Task: estimate the DFT-r2SCAN result for Cu2CdGeSSe3 [Cm, #8].
Answer: reciprocal of the direction-averaged inverse hole effective mass 0.170 m₀

Q: What does TM give for Ir3WO8 [Immm, #71] (remark: doubtful: the cell and its end members may not have kept one structure)?
A: The formation energy referenced to the P42/mnm phases of IrO2 and WO2 is -20.28 meV atom⁻¹.

Task: estimate the vdW-DF-C09 result for CsKPdC2 [P3m1, #156].
Answer: c13 15.98 GPa, c33 257.6 GPa, c44 5.24 GPa and VRH Poisson's ratio 0.347

Task: estimate the MACE-MPA-0 (machine-learned potential) result for FeB-type HfSi.
Answer: average volume per atom 17 Å^3/atom
When it is measured, the volume is 16.97 Å³/atom (diffraction).

Q: What does DFT (LDA) give for Sr2SnS4 [P21/m, #11]?
A: The calculated E_gap is 1.8 eV.

Q: What does DFT-HSE06 give for Hf4N3O [Cmmm]?
A: The lowest q = 0 optical phonon frequency ν_opt (minus sign if imaginary) is 116.5 cm⁻¹.

Q: What does PET-OMat-S (machine-learned potential) give for CoAs2 [P21/c, #14] ([010] axis strained by +1%, remaining dimensions unchanged)?
A: The E_strained − E_unstrained is 1.399 meV atom⁻¹ and the uniaxial normal stress (compression negative) is 2.859 GPa.

Task: estimate the SevenNet-0 (machine-learned potential) result for Ag3BiS4 [I-42m] (remark: doubtful: it relaxed to a cell whose proportions differ from the given one's by over 8%).
Answer: Hill shear modulus 5.08 GPa, Hill-averaged Young's modulus 14.75 GPa, c11 60.60 GPa, c12 56.93 GPa, c13 49.38 GPa and c33 49.57 GPa

Task: estimate the r2SCAN+D3(BJ) result for C2F6O3 [P-1] (at 4.5 GPa).
Answer: average volume per atom 10 Å^3/atom
Experimentally, C2F6O3 (P-1) at ambient pressure has a volume of 12.73 Å³/atom (diffraction).

Q: What does MACE-MPA-0 (machine-learned potential) give for CaCu2As2 [P-3m1, #164]?
A: The c44 is 21.27 GPa, the VRH Poisson's ratio is 0.334, the longitudinal sound velocity v_l (polycrystalline) is 4.176 km/s, the transverse wave speed c_T in a polycrystalline solid is 2.086 km/s and the Debye temperature from elastic constants is 258.4 K.

Task: estimate the PET-OMAD-S (machine-learned potential) result for K2NaInI4 [P2/m, #10] (uniaxial strain ε = +1.5% along [010]).
Answer: E_strained − E_unstrained 0.321 meV atom⁻¹ and uniaxial normal stress (compression negative) 0.170 GPa

Q: What does r2SCAN-L give for Ba2TiPtO6 [Fm-3m, #225] (remark: doubtful)?
A: The reciprocal of the direction-averaged inverse hole effective mass is 2.129 m₀.

Task: estimate the rVV10 result for Hf2VS3Se3 [P3m1, #156] (at the lattice parameters of Hf2SnS3Se3).
Answer: density of states N(E) averaged over approximately E_F ± 0.2 eV 0.483 states/eV per atom, spin polarization P close to the Fermi level 85.40 % and largest local magnetic moment (spin contribution) 1.367 μ_B

Q: What does PBEsol+D3 give for ordered NaSi0.5Ge0.5H3 [Pm, #6]?
A: The E_form is -0.1 eV per atom.

Task: estimate the PBEsol+SOC result for AuIn2 [Fm-3m, #225] (uniaxial strain ε = -0.8% along [111]).
Answer: lowest q = 0 optical phonon frequency ν_opt (minus sign if imaginary) 119.1 cm⁻¹

Q: What does SevenNet-l3i5 (machine-learned potential) give for L12 Pt3Ag ((001) in-plane biaxial strain of +1.6%)?
A: The lowest q = 0 optical phonon frequency ν_opt (minus sign if imaginary) is 92.13 cm⁻¹.